Task: estimate the PBEsol result for B2 LiPd.
Answer: electron-phonon resistivity at 300 K along the direction of highest conductivity 3.40 uOhm cm, ρ_max/ρ_min over crystal directions 1.00, resistivity due to phonon scattering at 77 K, calculated with Ziman's formula 0.60 uOhm cm, phonon-limited TCR at 300 K 0.37 % per K, Drude transport lifetime τtr at T = 300 K 28.1 fs and DFT-PBEsol intraband plasma frequency 7.15 eV

Task: estimate the r2SCAN with independent particles and HSE06's gap, at 589 nm result for KWSbO6 (Imma).
Answer: birefringence Δn at 589 nm for a photon energy below the direct gap 0.077 and sub-direct-gap refractive index n(589 nm) 2.04

Task: estimate the r²SCAN result for La2YAl (Cmcm).
Answer: density ρ 5.51 g/cc, decomposition energy ΔEd (compound minus competing phases) 25 meV per atom, cohesive energy Ec 4.13 eV atom⁻¹ and DOS at the Fermi level 0.94 per eV per atom

Q: What does the Bethe-Salpeter equation (on r2SCAN's bands) give for NbOF3 (Cmcm)?
A: The BSE-calculated electron–hole binding energy of the lowest-lying spin-singlet exciton is 1.103 eV, the first bright exciton energy above S1 is 0.000 meV, the total oscillator strength of the lowest bright exciton is 2.09 per nm³, the oscillator strength of the first bright exciton along its strongest polarization direction is 6.3 per nm³ and the E(S1) − E(T1) is 99.1 meV.

Q: What does PBE give for A15 Nb3Ga (Pm-3n)?
A: The formation energy from the elements is -0.2 eV atom⁻¹.

Q: What does r2SCAN+U give for Gd2MgFeO6 (R-3)?
A: The formation energy from the elements is -2.9 eV atom⁻¹.

Q: What does r²SCAN give for TaPt3 (P21/m)?
A: The net magnetic moment μ is 0.0 μB per atom.

Q: What does r²SCAN give for K3SbSe3S (R3c)?
A: The formation energy from the elements is -1.0 eV atom⁻¹.

Q: What does r²SCAN give for γ′-Fe4N?
A: The formation energy from the elements is -0.1 eV atom⁻¹.
When it is measured, the formation enthalpy is -2.55 kcal/mol (298 K).

Q: What does r²SCAN give for CaIn4P4 (P-3m1)?
A: The net magnetic moment μ is 0.0 μB per atom.

Q: What does optB86b-vdW give for rhombohedral GeSe?
A: The formation energy from the elements is -0.3 eV atom⁻¹.
Experiment gives GeSe (Pnma) a formation enthalpy of -50.3 kJ/mol, or -0.26066 eV/atom (298.15 K).

Q: What does r2SCAN, of the electrons alone, at long wavelengths give for zircon ScVO4?
A: The optical index n is 2.159 and the linear birefringence is 0.187.

Q: What does r²SCAN give for K2Na3LiSb2 (P-4m2)?
A: The density ρ is 3.01 g/cc, the decomposition energy ΔEd (compound minus competing phases) is 27 meV per atom and the cohesive energy Ec is 2.04 eV atom⁻¹.

Q: What does r²SCAN give for NaLaO2 (I41/amd)?
A: The density ρ is 4.90 g/cc, the decomposition energy ΔEd (compound minus competing phases) is -68 meV per atom and the cohesive energy Ec is 5.56 eV atom⁻¹.

Q: What does r²SCAN give for Zr3GeO8 (P-43m)?
A: The static relative permittivity is 20.

Task: estimate the r2SCAN, from the Fermi surface result for V3Fe3C (Fd-3m).
Answer: mean intraband plasma frequency 2.19 eV

Task: estimate the r2SCAN+rVV10 result for SrMg5As4 (P2/m).
Answer: cell volume per atom 23 Å³ per atom

Q: What does r2SCAN+rVV10, averaged at 300 K give for Rb2AgBiBr6 (Fm-3m)?
A: The average effective mass of holes is 0.39 m_e.

Task: estimate the PBEsol result for CuPt-type PtAg.
Answer: electrical resistivity of a square nanowire 8 nm wide at 300 K 9.7 uOhm cm

Q: What does r²SCAN give for Tl2CaZrS4 (C2/c)?
A: The cell volume per atom is 25 Å³ per atom.

Q: What does r²SCAN give for PtTl2 (I4/mcm)?
A: The cell volume per atom is 23 Å³ per atom.
Experimentally, PtTl2 (I4/mcm) has a volume of 21.58 Å³/atom (diffraction).

Q: What does DD-r2SCANH with spin-orbit coupling give for RbBr2 (C2/m)?
A: The calculated VBM–CBM gap is 4.0 eV.

Q: What does r2SCAN with independent particles and G0W0's gap, at long wavelengths give for Ba3CaMoO7 (P21/m) (gap: G0W0, wavelength: 589, thickness: 500)?
A: The independent-particle refractive index in the long-wavelength limit is 2.05 and the static birefringence Δn (IPA) is 0.024.

Q: What does HSE06 give for CsMoO3(IO3) (Pna21)?
A: The calculated lowest direct bandgap is 3.80 eV.
In experiments on it, the band gap is 3.1 eV (approximate).

Task: estimate the PBEsol result for BaPb2AuO6 (Cmmm).
Answer: net magnetic moment μ 0.0 μB per atom

Task: estimate the anisotropic Eliashberg theory in PBEsol result for Rh2IrO6 (C2/m).
Answer: superconducting critical temperature Tc (anisotropic Migdal–Eliashberg) 0.0 K

Q: What does r²SCAN give for SrPb(CO3)2 (Cm)?
A: The density ρ is 5.30 g/cc, the decomposition energy ΔEd (compound minus competing phases) is 24 meV per atom and the cohesive energy Ec is 5.64 eV atom⁻¹.

Q: What does a learned potential, at 300 K with vibrations, on a structure that the potential relaxed and DFT didn't give for MoNiP2 (P63/mmc)?
A: The MLIP atomic volume at 300 K with phonon contributions is 13.38 Å³ per atom.

Task: estimate the G₀W₀@r2SCAN (with r2SCAN's spin-orbit coupling added) result for CsAuO (I4/mmm).
Answer: calculated spin-orbit-corrected G0W0 minimum direct gap 2.84 eV and calculated Eg,dir − Eg (G0W0+SOC) 0.01 eV

Task: estimate the r²SCAN result for Ba2HfZrO6 (P4/mmm).
Answer: high-frequency dielectric constant ε∞ (r2SCAN) 4.41

Q: What does r2SCAN+D4 give for AgCuI2 (P-4m2)?
A: The conduction-band effective mass is 0.20 m_e.

Task: estimate the r²SCAN result for HfSnB (P-6m2).
Answer: net magnetic moment μ 0.0 μB per atom